1. rhombohedral Li<sub>4</sub>CdP<sub>2</sub> (R-3m, #166), neutral Li vacancy (6-fold site), 28-atom supercell: HSE03 calculated widest gap near the Fermi level 0.930 eV, calculated gap between filled and empty levels 0.000 eV
2. trigonal Cd<sub>2</sub>SeTe (P3m1, #156), neutral antisite Cd on the Te sublattice, 36-atom supercell: RS-DDH calculated widest gap near the Fermi level 0.834 eV
3. mcbirneyite (Cu<sub>3</sub>V<sub>2</sub>O<sub>8</sub>): HSE calculated widest gap near the Fermi level 2.800 eV, calculated gap between filled and empty levels 2.800 eV, largest spin moment on one atom 0.747 μB [measured: band gap = 2.18 eV (powder, diffuse reflectance)]
4. trigonal Cd<sub>2</sub>HgSeTe<sub>2</sub> (P3m1, #156), neutral antisite Hg on the Cd sublattice (next to 4 Te), 36-atom supercell: M05-2X calculated widest gap near the Fermi level 2.908 eV, calculated gap between filled and empty levels 2.908 eV
5. tetragonal MnS (I-4m2, #119), Fe incorporated on the Mn sublattice, 1 of 16 replaced: GGA-PBEsol calculated widest gap near the Fermi level 0.319 eV, calculated gap between filled and empty levels 0.053 eV
6. orthorhombic SeO<sub>2</sub> (P2<sub>1</sub>2<sub>1</sub>2<sub>1</sub>, #19), S incorporated on the Se sublattice, 1 of 8 replaced: HSE06+D3 calculated widest gap near the Fermi level 4.563 eV, calculated gap between filled and empty levels 4.563 eV
7. Rh2O3(II)-type Al<sub>2</sub>O<sub>3</sub>, vanadium incorporated on the Al sublattice, 1 of 16 replaced: HSE calculated widest gap near the Fermi level 3.420 eV, calculated gap between filled and empty levels 3.420 eV, net spin moment of the cell 2 μB [measured: undoped Al2O3 (sapphire, R-3c): band gap = 9.0 eV (300 K)]
8. triclinic Ga<sub>8</sub>Te<sub>2</sub>Se<sub>3</sub>S<sub>3</sub> (P1, #1): rMS-RPBEl calculated widest gap near the Fermi level 0.676 eV, calculated gap between filled and empty levels 0.676 eV
9. Mg2CdZnTe4 (Amm2), neutral Cd-on-Zn antisite, 48-atom cell: HSE calculated widest gap near the Fermi level 2.310 eV, calculated gap between filled and empty levels 2.310 eV
10. ZnMoO<sub>4</sub>, Cd incorporated on the Zn sublattice in a sheet, 1 of 6 replaced: HISS calculated widest gap near the Fermi level 5.124 eV, calculated gap between filled and empty levels 5.124 eV
11. Ca2SbAt (R-3m), neutral He interstitial, 28-atom cell: GGA-PBEsol calculated widest gap near the Fermi level 1.171 eV, calculated gap between filled and empty levels 1.171 eV
12. Rb2CoNi2S4 (Fmmm): HSE calculated widest gap near the Fermi level 2.201 eV, calculated gap between filled and empty levels 2.201 eV, largest spin moment on one atom 1.075 μB
13. NiCO5 (P1), neutral O interstitial, 35-atom cell: HSE (remark: doubtful: a missing or small moment may come from starting with too little spin, or none) calculated widest gap near the Fermi level 1.891 eV, calculated gap between filled and empty levels 1.891 eV, net spin moment of the cell 10 μB
14. orthorhombic InGa<sub>3</sub>As<sub>4</sub> (Pmm2, #25), Al incorporated on the In sublattice, 1 of 4 replaced: HSE calculated widest gap near the Fermi level 1.144 eV, calculated gap between filled and empty levels 1.144 eV [measured: In0.25Ga0.75As (alloy, F-43m): band gap = 1.18 eV (film, strained on GaAs, optical measurement)]
15. SnPt2S2Se4 (C2/m): HSE calculated widest gap near the Fermi level 1.042 eV, calculated gap between filled and empty levels 1.042 eV
16. CoTeBr (Cm): HSE calculated widest gap near the Fermi level 1.684 eV, calculated gap between filled and empty levels 1.684 eV
17. trigonal HfTi<sub>2</sub>SiC<sub>4</sub> (P3m1, #156), Zr incorporated on the Ti sublattice (site 1 of 2), 1 of 8 replaced: HSE calculated widest gap near the Fermi level 1.481 eV, calculated gap between filled and empty levels 1.481 eV
18. orthorhombic VOF<sub>2</sub> (Pnn2, #34), N incorporated on the O sublattice, 1 of 8 replaced: r²SCAN+D3(BJ)-ATM calculated widest gap near the Fermi level 1.147 eV, calculated gap between filled and empty levels 0.846 eV
19. monoclinic InGa<sub>4</sub>AsSb<sub>4</sub> (Cm, #8), neutral Ga vacancy (site 4 of 4), 30-atom supercell: HSE calculated widest gap near the Fermi level 0.575 eV, calculated gap between filled and empty levels 0.000 eV
20. monoclinic In<sub>6</sub>AlP<sub>7</sub> (C2, #5), Pb incorporated on the In sublattice (site 3 of 3), 1 of 12 replaced: HSE (remark: doubtful: the moment doesn't fit the electron count, so bands are partly filled on this k-mesh) calculated widest gap near the Fermi level 0.772 eV, calculated gap between filled and empty levels 0.000 eV, net spin moment of the cell 0.750 μB, largest spin moment on one atom 0.104 μB
21. Cs2ZnS2 (Ibam), neutral He interstitial, 30-atom cell: HSE calculated widest gap near the Fermi level 3.717 eV, calculated gap between filled and empty levels 3.717 eV
22. tetragonal Na<sub>5</sub>CuO<sub>2</sub>S (P4/mmm, #123), Co incorporated on the Cu sublattice, 1 of 4 replaced: HSE calculated widest gap near the Fermi level 2.690 eV, calculated gap between filled and empty levels 2.690 eV, net spin moment of the cell 2 μB, largest spin moment on one atom 1.959 μB
23. triclinic CdZnSeTe (P1, #1), neutral Zn vacancy (site 1 of 4), 32-atom supercell: BEEF-vdW calculated widest gap near the Fermi level 0.592 eV, calculated gap between filled and empty levels 0.000 eV
24. tetragonal Sr<sub>3</sub>AsClBr<sub>2</sub> (P4/mmm, #123), Se incorporated on the Br sublattice, 1 of 8 replaced: GGA-PBEsol calculated widest gap near the Fermi level 1.584 eV, calculated gap between filled and empty levels 0.000 eV
25. monoclinic RuPS (P2<sub>1</sub>/c, #14): HSE calculated widest gap near the Fermi level 1.336 eV, calculated gap between filled and empty levels 1.336 eV
26. rhombohedral Ga<sub>8</sub>P<sub>5</sub>As<sub>3</sub> (R3m, #160), neutral antisite As on the Ga sublattice (site 2 of 8), 48-atom supercell: HSE calculated widest gap near the Fermi level 0.783 eV, calculated gap between filled and empty levels 0.783 eV
27. monoclinic Ge<sub>3</sub>Si (Pm, #6): r²SCAN calculated widest gap near the Fermi level 0.534 eV, calculated gap between filled and empty levels 0.534 eV
28. rhombohedral NaNbO<sub>3</sub> (R3c, #161), Cd incorporated on the Na sublattice, 1 of 8 replaced: HSE calculated widest gap near the Fermi level 3.329 eV, calculated gap between filled and empty levels 0.000 eV, net spin moment of the cell 1 μB, largest spin moment on one atom 0.108 μB [measured: undoped NaNbO3 (Pbcm): band gap = 3.4 eV (approximate typical value)]
29. SnGe5S3Te3 (P1): HSE calculated widest gap near the Fermi level 0.707 eV, calculated gap between filled and empty levels 0.707 eV
30. tetragonal AgGaGeSe<sub>4</sub> (I-4, #82), neutral Ag vacancy, 56-atom supercell: HSE calculated widest gap near the Fermi level 2.216 eV, calculated gap between filled and empty levels 0.000 eV [measured: undoped Ag0.5Ga0.5Ge0.5Se2 (alloy, I-42d): band gap = 2.01 eV (UV-Vis diffuse reflectance)]
31. HfSn3S6Se2 (Pm), neutral S vacancy (site 5 of 6), 24-atom cell: LDA calculated widest gap near the Fermi level 0.266 eV, calculated gap between filled and empty levels 0.266 eV
32. melilite-type Ba<sub>2</sub>FeGe<sub>2</sub>O<sub>7</sub>, Al incorporated on the Ge sublattice, 1 of 8 replaced: r²SCAN+rVV10 calculated widest gap near the Fermi level 1.655 eV, calculated gap between filled and empty levels 0.000 eV